Calculated properties

Calculations on Al6PAs4Sb (P3m1, No. 156) (on the lattice of Ga6PAs4Sb) with HISS yield a calculated Eg (direct) of 1.687 eV.

In the lab, LiF (Fm-3m) shows a highest zone-centre phonon of 305.2 cm⁻¹. Calculations on zinc blende lithium fluoride with GGA-PBEsol (remark: without LO-TO splitting) yield a highest-frequency Γ mode without LO–TO splitting of 435 cm⁻¹.

Calculations on AuGeSb (P3m1, No. 156) with HSE06 hybrid DFT yield a density of states N(E) averaged over approximately EF ± 0.4 eV of 0.389 states/eV per atom.

With PET-OMat-S (machine-learned potential), we obtain for AuIrSe2 (R-3m, No. 166) an elastic stiffness c44 of 14.40 GPa, a Poisson's ratio (Hill) of 0.360, an aggregate compressional wave velocity VP of 3.629 km s⁻¹, an isotropic aggregate VS of 1.695 km s⁻¹ and a Debye temperature derived from elastic moduli of 199.8 K.

Calculations on CsK3Au2Sb2 (Pm, No. 6) with r2SCAN meta-GGA yield a lattice parameter a of 6.375 Å, a lattice parameter b of 6.786 Å, a c-axis lattice parameter of 7.081 Å, a ρ_calc of 5.077 g/cm3, a mean distance to the closest neighbouring atom of 3.116 Å and a conventional unit cell angle β of 108.6 °.

When unstrained Nb3Rh (A15, Pm-3n) is measured, the band gap is 0 eV (a metal, no gap). With r2SCAN meta-GGA, we obtain for Nb3Rh (Pm-3n) (+0.75% biaxial strain in the (001) plane) a calculated E_gap of 0.0 eV.

Calculations on Ba2OsBiO6 (R-3) (-0.75% uniaxial strain along [1-100]) with MACE-MPA-0 (machine-learned potential) (remark: not the ground state; doubtful: the cells may differ in a second way, such as a distortion that only some of them made, so their differences needn't come from the stated change; without LO-TO splitting) yield a highest-frequency Γ mode without LO–TO splitting of 664 cm⁻¹.

Calculations on K2CdSiS4 (C2, No. 5) with HSE06 hybrid DFT yield a K0 of 29 GPa.